Mo3TaN4 (P-6m2, #187), neutral vacant Mo site (site 1 of 2), 32-atom supercell by DFT (PBEsol) -> average nearest-neighbor outward relaxation at the defect site 0.044 Å, maximum atomic displacement in the host lattice 0.141 Å
β-tin nitride, (0001) surface, film thickness 5.2 Å by DFT (PBE) -> ionization potential 5.59 eV [observed: Sn3N4 (Fd-3m): ionisation energy 5.9 eV (film)]
WSiGe (Cmmm) by DFT (LDA) -> mean atomic volume 13.9 Å^3/atom
Ge3CSi6 (Cm, #8) by DFT (PBEsol) -> enthalpy of formation 0.17 eV atom⁻¹
Cd2SSe (P3m1, #156), (11-20) surface, film thickness 4.3 Å by DFT (PBE) -> surface energy σ 0.22 J/m^2
WMoSe4 (P-3m1, #164), neutral Se-on-Mo antisite, 36-atom supercell by DFT (LDA) (remark: doubtful) -> total magnetic moment per cell 0.000 μB, max. atomic spin moment ms 0.000 μB
hafnium oxide (HfO2), thin film exposing the (001) face, ca. 10 Å thick, outermost oxygen exchanged for selenium by DFT (LDA) -> ionization potential 6.43 eV
ScInAlN3 (P3m1) by DFT (PBEsol) -> direction-averaged hole mass mh (harmonic mean) 0.676 m_0
WHfO5 (Pmma, #51), Nb incorporated on the W sublattice, on 1 of 4 sublattice sites by DFT (PBE) (remark: doubtful) -> total magnetic moment per cell 0.964 μB
CuCo2 (P2/m, #10), (001) surface, film thickness 18.2 Å by MACE-MPA-0 (machine-learned potential) -> surface energy σ 1.55 J/m^2
alpha-quartz silica, (0001) surface, film thickness 9.1 Å by DFT (LDA) -> theoretical smallest valence-to-conduction band gap at the same k-point 3.810 eV [observed: bulk SiO2 (P42/mnm): optical gap 8.75 eV (single crystal, 290 K, optical absorption threshold)]
HfTiO4 (C2/m), (100) surface, 5.0 Å film by DFT (PBEsol) -> nearest-neighbor distance averaged over all atoms 1.959 Å, distance between the top and bottom atomic planes of the slab 3.861 Å, shortest interatomic contact 1.884 Å
HgCdAsI (R3m, #160), (11-20) surface, film thickness 6.9 Å by DFT (PBE) -> ionization potential 5.52 eV
Nb2S5 (Pmmn, #59) by rVV10 -> theoretical band-gap energy 0.64 eV
AlInPAs (Pmm2, #25), neutral Al interstitial, pure-element reservoirs, 32-atom supercell by PBE+D3(BJ) (remark: doubtful: it includes the strain energy of another functional's geometry) -> energy of formation 3.50 eV
Ba5P4 (Pnma, #62), (001) surface, film thickness 8.4 Å by DFT (r2SCAN) -> theoretical smallest valence-to-conduction band gap at the same k-point 1.103 eV